BiSb3Te6 (R3m, No. 160) | r2SCAN+rVV10 | shear modulus 20 GPa | Young modulus 49 GPa [experimental value: BiSb3Te6 (alloy, R-3m): shear modulus = 20 GPa (ultrasonic pulse-echo); Bi0.5Sb1.5Te3 (alloy, R-3m): Young's modulus = 40.1 GPa (polycrystal, mechanically alloyed, spark plasma sintered, nanoindentation)]
YbNiBeSi2 (I-4m2, No. 119) | r2SCAN meta-GGA | shear modulus 77 GPa | Young modulus 189 GPa
PbMgF6 (R-3) | r2SCAN+rVV10 | shear modulus 28 GPa | Young modulus 66 GPa
ScReB4 (P6/mmm, No. 191) | r2SCAN meta-GGA | shear modulus 178 GPa | Young modulus 436 GPa
EuTiO3 (Pm-3m) | DFT (PBE) | shear modulus 100 GPa | Young modulus 252 GPa [experimental value: Young's modulus = 280 GPa (from the resonant ultrasound elastic moduli of Li et al.)]
SrBeGe (P-6m2, No. 187) | r2SCAN meta-GGA | shear modulus 47 GPa | Young modulus 110 GPa
GdHTe (P6_3/mmc, No. 194) | r2SCAN meta-GGA | shear modulus 53.4 GPa | Young modulus 128 GPa
Ta4Co3Sn4 (P-43m, No. 215), no spin | r2SCAN meta-GGA | shear modulus 80 GPa | Young modulus 205 GPa
RbCrO2 (R-3m, No. 166) | DFT (PBE) | shear modulus 67 GPa | Young modulus 166 GPa
BeAl2VO6 (Pna2_1, No. 33) | r2SCAN+U | shear modulus 144 GPa | Young modulus 359 GPa
NaMn23O48 (Cmmm, No. 65) | r2SCAN+U | shear modulus 116 GPa | Young modulus 297 GPa
alpha-MoO3 (Pnma) | r2SCAN+rVV10 | shear modulus 49 GPa | Young modulus 116 GPa
CsBa3PbBi (Pmc21) | r2SCAN+rVV10 | shear modulus 9 GPa | Young modulus 22 GPa
RbZn4As3 (R-3m, No. 166) | r2SCAN meta-GGA | shear modulus 29 GPa | Young modulus 73 GPa
CoBO3 (R-3c, No. 167) | r2SCAN meta-GGA | shear modulus 162 GPa | Young modulus 397 GPa
potassium hexaboride (Pm-3m, No. 221) | DFT (PBE) | shear modulus 104 GPa | Young modulus 248 GPa
PrFe3CoSi4 (I4/mmm, No. 139) | r2SCAN meta-GGA | shear modulus 114 GPa | Young modulus 279 GPa
WOs3B (P63/mmc) | r2SCAN meta-GGA | shear modulus 142 GPa | Young modulus 378 GPa
Li3Mg2Ti2B2 (P-6m2, No. 187) | r2SCAN meta-GGA | shear modulus 29 GPa | Young modulus 73 GPa
YMg2Pd3 (P-3m1, No. 164) | r2SCAN meta-GGA | shear modulus 25 GPa | Young modulus 70 GPa
WRe2Ni2Os (P21/m) | r2SCAN meta-GGA | shear modulus 147 GPa | Young modulus 385 GPa
Nb2Ni2In (P4_2/mnm, No. 136), no spin | r2SCAN meta-GGA | shear modulus 85 GPa | Young modulus 222 GPa
Fe3NiSi4 (R3), no spin | r2SCAN meta-GGA | shear modulus 112 GPa | Young modulus 290 GPa
ScWC2 (I4_1/amd, No. 141) | DFT (PBE) | shear modulus 192.1 GPa | Young modulus 465 GPa